DFT results

Ag2CrO4 (space group Pnma)
functional: r2SCAN+D4
a: 9.979 Å
b: 6.923 Å
lattice constant c: 5.458 Å
experiment: a = 10.063, b = 7.029, c = 5.54 Å (diffraction, on the paper's own axes)

Co3O4 (space group Fd-3m)
functional: B3LYP
a: 8.135 Å
experiment: a = 8.09 Å (H1_1 (spinel type), diffraction)

Ba2YTaO6 (space group Fm-3m)
functional: r2SCAN+D3
remark: of the electrons alone, at long wavelengths
index of refraction: 2.06
birefringence Δn: 0.000

rock-salt rubidium chloride
functional: vdW-DF2
Γ-point TO mode frequency: 121 cm⁻¹
experiment: zone-centre TO phonon 116 cm⁻¹ (infrared reflectivity oscillator fit)